First-principles data

r2SCAN+rVV10 gives an AcH<sub>2</sub>(111) [Fm-3m]/Nb<sub>4</sub>AlC<sub>3</sub>(0001) [P6<sub>3</sub>/mmc] junction a W<sub>sep</sub> of 2.19 J/m2, a closest atomic contact across the interface of 1.99 Å and a contact potential of -2.25 eV. r2SCAN meta-GGA predicts that hexagonal Pd<sub>2</sub>Si has a net magnetic moment μ of 0.00 μ_B/atom. r2SCAN+rVV10 predicts that a ZrPtGe(001) [Pnma]/CdTe(100) [F-43m] junction has a closest atomic contact across the interface of 2.59 Å and a potential step due to the interface dipole of -1.16 eV. r2SCAN+rVV10 with HSE06 band edges predicts that the Zn<sub>2</sub>V<sub>2</sub>O<sub>7</sub>(110) [C2/m]/Al<sub>5</sub>C<sub>3</sub>N(0001) [P6<sub>3</sub>/mmc] interface has a hole barrier from Zn<sub>2</sub>V<sub>2</sub>O<sub>7</sub> into Al<sub>5</sub>C<sub>3</sub>N of -2.59 eV and an electron barrier from Al<sub>5</sub>C<sub>3</sub>N into Zn<sub>2</sub>V<sub>2</sub>O<sub>7</sub> of -1.44 eV. HSE06 with r2SCAN's spin-orbit shift gives LaOBr on ZrSeS a computed bandgap of ZrSeS of 1.38 eV and a computed bandgap of LaOBr of 5.54 eV. r2SCAN+rVV10 with HSE06 band edges gives the CuAlSe<sub>2</sub>(110) [I-42d]/Si<sub>3</sub>Ge(112) [P-4m2] [diamond structure (110)] interface a hole barrier from CuAlSe<sub>2</sub> into Si<sub>3</sub>Ge of -1.02 eV and an electron barrier from Si<sub>3</sub>Ge into CuAlSe<sub>2</sub> of 0.464 eV. HSE06+SOC gives GaSb/In0.875Al0.125As0.8125Sb0.1875 on GaSb(001) an electron barrier from GaSb into In<sub>0.875</sub>Al<sub>0.125</sub>As<sub>0.8125</sub>Sb<sub>0.1875</sub> of -0.706 eV, a hole barrier from GaSb into In<sub>0.875</sub>Al<sub>0.125</sub>As<sub>0.8125</sub>Sb<sub>0.1875</sub> of 0.478 eV, a computed bandgap of GaSb of 0.589 eV and a computed bandgap of In<sub>0.875</sub>Al<sub>0.125</sub>As<sub>0.8125</sub>Sb<sub>0.1875</sub> of 0.362 eV. r2SCAN+rVV10 predicts that a PtSi(101) [Pnma]/Ti<sub>5</sub>Al<sub>2</sub>C<sub>3</sub>(0001) [R-3m] junction, lattice match 2 has a W<sub>sep</sub> of 4.54 J/m2, a closest atomic contact across the interface of 2.49 Å and a contact potential of 0.281 eV. r2SCAN+rVV10 with HSE06 band edges predicts that the GeSb<sub>2</sub>Te<sub>4</sub>(0001) [R-3m]/SrF<sub>2</sub>(111) [Fm-3m] interface has a hole barrier from GeSb<sub>2</sub>Te<sub>4</sub> into SrF<sub>2</sub> of 4.81 eV and an electron barrier from SrF<sub>2</sub> into GeSb<sub>2</sub>Te<sub>4</sub> of -4.03 eV. r2SCAN+rVV10 predicts that Ni(111) on a baddeleyite-structured HfO<sub>2</sub>(−111) substrate has a metal–substrate distance of 1.50 Å. HSE06+SOC gives Al0.875Ga0.125As0.375Sb0.625/AlAs0.25Sb0.75 on AlAs0.25Sb0.75(001) an electron barrier from Al<sub>0.875</sub>Ga<sub>0.125</sub>As<sub>0.375</sub>Sb<sub>0.625</sub> into AlAs<sub>0.25</sub>Sb<sub>0.75</sub> of 0.0466 eV, a hole barrier from Al<sub>0.875</sub>Ga<sub>0.125</sub>As<sub>0.375</sub>Sb<sub>0.625</sub> into AlAs<sub>0.25</sub>Sb<sub>0.75</sub> of 0.0295 eV, a computed bandgap of Al<sub>0.875</sub>Ga<sub>0.125</sub>As<sub>0.375</sub>Sb<sub>0.625</sub> of 1.40 eV and a computed bandgap of AlAs<sub>0.25</sub>Sb<sub>0.75</sub> of 1.47 eV. r2SCAN+rVV10 with HSE06 band edges predicts that Fe(110) on a BaO-terminated BaZrO<sub>3</sub>(001) substrate has a φ<sub>Bn</sub> of 0.984 eV. r2SCAN+rVV10 predicts that zinc-blende CdS has an E<sub>f</sub> of -0.78 eV/atom. In experiments on it, the formation enthalpy is -148 kJ/mol (give or take 0.022, at 298 K, by oxide melt solution calorimetry). HSE06+SOC gives Al0.8125Ga0.1875N/In0.125Al0.75Ga0.125N on Al0.5625Ga0.4375N(0001) an electron barrier from Al<sub>0.8125</sub>Ga<sub>0.1875</sub>N into In<sub>0.125</sub>Al<sub>0.75</sub>Ga<sub>0.125</sub>N of -0.613 eV, a computed bandgap of Al<sub>0.8125</sub>Ga<sub>0.1875</sub>N of 4.96 eV and a computed bandgap of In<sub>0.125</sub>Al<sub>0.75</sub>Ga<sub>0.125</sub>N of 4.12 eV. r2SCAN+rVV10 with HSE06 band edges predicts that Fm-3m SrS(100) on F-43m CdS(110) has a hole barrier from SrS into CdS of 0.318 eV and an electron barrier from CdS into SrS of 1.62 eV. r2SCAN+rVV10 gives a Mo<sub>2</sub>N(001) [I4<sub>1</sub>/amd]/Y<sub>2</sub>C(0001) [R-3m] junction a W<sub>sep</sub> of 2.95 J/m2, a closest atomic contact across the interface of 2.48 Å and a contact potential of -0.313 eV. dielectric-dependent PBE0 gives the interface between La<sub>0.8</sub>Zr<sub>0.2</sub>O<sub>1.6</sub> and GaN (remark: a learned potential made the glass) a computed dielectric film band gap (E<sub>g</sub>) of 5.47 eV. r2SCAN+rVV10 with HSE06 band edges gives Fd-3m C(111) on P63mc ZnS(0001)A [4H polytype] an electron barrier from ZnS into C of 1.23 eV. r2SCAN+rVV10 predicts that K(110) on a Ti-terminated Ti<sub>2</sub>SnC(0001) substrate has a W<sub>sep</sub> of 1.13 J/m2, a W<sub>adh</sub> (upper limit 2 × metal surface energy) of 0.265 J/m2, an equilibrium contact angle of 0 degrees and a metal–substrate distance of 3.33 Å. r2SCAN+rVV10 with HSE06 band edges gives the PbClF(001) [P4/nmm]/Ca<sub>4</sub>Sb<sub>2</sub>O(001) [I4/mmm] interface a hole barrier from PbClF into Ca<sub>4</sub>Sb<sub>2</sub>O of -3.53 eV and an electron barrier from Ca<sub>4</sub>Sb<sub>2</sub>O into PbClF of -0.612 eV. r2SCAN+rVV10 gives a Nb<sub>3</sub>Ge(110) [Pm-3n]/CsCl(110) [Pm-3m] junction a closest atomic contact across the interface of 2.64 Å and a potential step due to the interface dipole of 2.33 eV. r2SCAN with hybrid band edges predicts that the interface between Hf<sub>0.9</sub>Be<sub>0.1</sub>O<sub>1.9</sub> and 4H-SiC (remark: a learned potential made the glass) has a hole tunneling barrier of 2.16 eV. r2SCAN+rVV10 with HSE06 band edges predicts that Ni(001) on an anatase-structured TiO<sub>2</sub>(101) substrate has a φ<sub>Bn</sub> of 0.219 eV. Experiment gives Ni on TiO2 (rutile) a Schottky barrier for electrons of 1.1 eV (film, 298 K, effective barrier, thermally grown oxide on Ti, current-voltage). r2SCAN+rVV10 with HSE06 band edges predicts that Cu<sub>3</sub>Sn(001) [Pmmn] on a CuInS<sub>2</sub>(101) [I-42d] substrate (remark: this method failed a lab check: a barrier's change between two metals on one substrate) has a φ<sub>Bn</sub> of 0.375 eV and a φ<sub>Bp</sub> of 0.813 eV. r2SCAN+rVV10 gives NiAl(110) on a HfN(001) substrate a W<sub>sep</sub> of 2.76 J/m2, a W<sub>adh</sub> (upper limit 2 × metal surface energy) of 2.76 J/m2, an equilibrium contact angle of 67.5 degrees and a metal–substrate distance of 2.37 Å. r2SCAN+rVV10 with HSE06 band edges gives I4/mmm Pt2Si(100) on R-3c InF3(01-12) (remark: this method failed a lab check: a barrier's change between two metals on one substrate) a φ<sub>Bn</sub> of 1.35 eV and a φ<sub>Bp</sub> of 5.09 eV. r2SCAN meta-GGA predicts that the interface between CaTiO<sub>3</sub> and 4H-SiC (remark: a learned potential made the glass) has a volumetric mass density of the gate dielectric of 3.19 g/cm³ and an electronic dielectric constant of the gate insulator of 3.72. r2SCAN+rVV10 gives Fd-3m Pd13Te3(111) on Fm-3m Au(111) a W<sub>sep</sub> of 2.51 J/m2, a closest atomic contact across the interface of 2.65 Å and a contact potential of -0.461 eV. r2SCAN+rVV10 gives an Ag(100) [Fm-3m]/InPS<sub>4</sub>(100) [I-4] junction a closest atomic contact across the interface of 2.60 Å and a potential step due to the interface dipole of -1.36 eV. r2SCAN+rVV10 predicts that P42/mnm MoO2(001) on R3m InSe(0001) has a closest atomic contact across the interface of 2.71 Å and a potential step due to the interface dipole of -0.271 eV. r2SCAN meta-GGA gives FeB2 [Pnma] an E<sub>f</sub> of -0.14 eV/atom. r2SCAN+rVV10 gives an Ag(111) [Fm-3m]/Sc<sub>2</sub>O<sub>2</sub>S(0001) [P6<sub>3</sub>/mmc] junction (remark: this method failed a lab check: work of separation) a W<sub>sep</sub> of 0.616 J/m2.